formula & symmetry & case & functional & result & lab value \\
\hline
C$_{4}$H$_{10}$N$_{2}$O$_{4}$ & P2$_{1}$2$_{1}$2$_{1}$ & at 8 GPa & r²SCAN+rVV10 & calculated minimum direct band gap 5.383 eV & C4H10N2O4 (P212121) at ambient pressure: optical gap 5.1 eV (single crystal, UV-vis absorbance and diffuse reflectance edge) \\
ScPt2Cu & P4/mmm & - & WC & V/N 14.9 Å³ per atom & - \\